Calculated properties

Ba2NiGe2P5 (space group P4/nmm) by r²SCAN => mass per unit volume 4.77 g/cm³, energy relative to competing phases 367 meV per atom, cohesive energy 3.70 eV per atom, total DOS at the Fermi energy 0.50 per eV per atom
InTi₂RuO₅ (space group P2₁/m, #11) by r2SCAN+U => cell volume per atom 13 Å³ per atom
Cu2SiO4 (space group Fddd) by r2SCAN+U => mass per unit volume 4.90 g/cm³, energy relative to competing phases 70 meV per atom
Mn3SiSe5 (space group P21/c) by r2SCAN+rVV10 => mass per unit volume 4.73 g/cm³, energy relative to competing phases 62 meV per atom, cohesive energy 3.92 eV per atom
CaB₃O₄(OH)₃ (space group P2₁/c, #14) by r2SCAN0 => net magnetic moment μ 0.0 Bohr magnetons per atom
HTB-FeF₃ by r2SCAN+U => bulk modulus K 29 GPa [experimental value: FeF3 (R-3c): bulk modulus = 14 GPa (time-of-flight neutron powder diffraction to 8.28 GPa)]
Ru₄As₃ (space group Pnma, #62) by r²SCAN => bulk modulus K 203 GPa
Ga₄O₅ (space group P2₁, #4) by r²SCAN => calculated smallest direct gap 3.04 eV
Mg₄Co₆PdAs₆ (space group Im3̄m, #229) by r2SCAN+rVV10 => mass per unit volume 6.98 g/cm³, energy relative to competing phases 90 meV per atom, cohesive energy 3.87 eV per atom, total DOS at the Fermi energy 0.26 per eV per atom
CoPd₅Si₂ (100) (space group Pmc2₁, #26) by r²SCAN => surface formation energy 1.7 J/m²
Ge3Sb4 (space group P21/m) by PET-MAD, harmonic, on a structure that the potential relaxed and DFT didn't => frequency of the softest zone-centre optic mode with a machine-learning interatomic potential (negative when imaginary) 10 cm⁻¹, maximum phonon frequency at Γ from a machine-learned interatomic potential (no NAC) 295 cm⁻¹, MLIP-predicted frequency of the softest cell-doubling mode (negative for an unstable mode) 6 cm⁻¹, imaginary soft-mode frequency from an ML potential (most negative value, 0 if none) 0 cm⁻¹, phonon ω_max (MLIP) 295 cm⁻¹, average vibrational frequency calculated with a machine-learned force field 137 cm⁻¹
Th₃Ga₂S₂ (space group R3̄m, #166) by r²SCAN => formation energy from the elements -1.5 eV per atom
SrTi₂H₆ (space group P2₁/c, #14) by r²SCAN => cell volume per atom 10 Å³ per atom
CuCoCr₂Te₆ (space group P4̄m2, #115) by r2SCAN+rVV10 => cell volume per atom 24 Å³ per atom
Na₂MgAs₂ (space group P4/mbm, #127) by r2SCAN+rVV10 => formation energy from the elements -0.5 eV per atom
SiAs4Te7 (space group P-3m1) by r2SCAN+rVV10 => net magnetic moment μ 0.0 Bohr magnetons per atom